PBEsol run on Fe3N2 (space group Pnma), (100) surface, 5.7 Å film (remark: doubtful) finished: magnetic moment per atom = 0.5 μB/atom
HSEsol run on Hf2CrN3 (space group I4/mmm), (001) surface, 13.1 Å film finished: magnetic moment per atom = 0.5 μB/atom
r²SCAN+rVV10 run on TiNb5W2Co4 (space group I4/mmm) finished: magnetic moment per atom = 0.5 μB/atom
LDA (VWN) run on CeTeCl, (001) film, about 8 Å thick finished: magnetic moment per atom = 0.3 μB/atom
HSE06 run on FeCo2Al3 (space group P4/mmm), (101)-oriented surface, 10.7 Å thick finished: magnetic moment per atom = 0.6 μB/atom
PBEsol run on MnCo4Ni4, (100)-oriented film, ~11 Å thick, indexed on the ordered crystal's axes, outermost Ni replaced by Pd finished: magnetic moment per atom = 1.3 μB/atom
PBEsol run on CuAl2-type iron digermanide, (100)-oriented surface, 11.6 Å thick finished: magnetic moment per atom = 0.3 μB/atom
r2SCAN run on TlFeBr3 (space group Pnma), (001)-oriented surface, 7.5 Å thick finished: magnetic moment per atom = 0.8 μB/atom
r²SCAN+rVV10 run on NiAs-type CoSb (space group P63/mmc), (11-20) surface, 5.7 Å film (remark: doubtful) finished: magnetic moment per atom = 0.3 μB/atom
HSE06 run on Rh4Co (space group I4/m), (110) surface, 4.2 Å film finished: magnetic moment per atom = 1.6 μB/atom
PBEsol run on Ir2CoZn (space group I-4m2), (100)-oriented surface, 9.2 Å thick (remark: doubtful) finished: magnetic moment per atom = 0.2 μB/atom
PBEsol run on CoPtNi3 (space group R3m), (11-20) surface, 7.7 Å film finished: magnetic moment per atom = 0.8 μB/atom
WC run on L10 CoPt (space group P4/mmm) finished: magnetic moment per atom = 1.1 μB/atom; vs lab value: net moment = 1.2 μB/atom
PBEsol run on CrRh5 (space group Cmmm), (010) surface, 5.6 Å film (remark: doubtful) finished: magnetic moment per atom = 0.1 μB/atom
HISS run on Sc5MnCu4 (space group P4/mmm) finished: magnetic moment per atom = 0.4 μB/atom
HSE06 run on Tm2Au2In (space group P4/mbm) finished: magnetic moment per atom = 0.9 μB/atom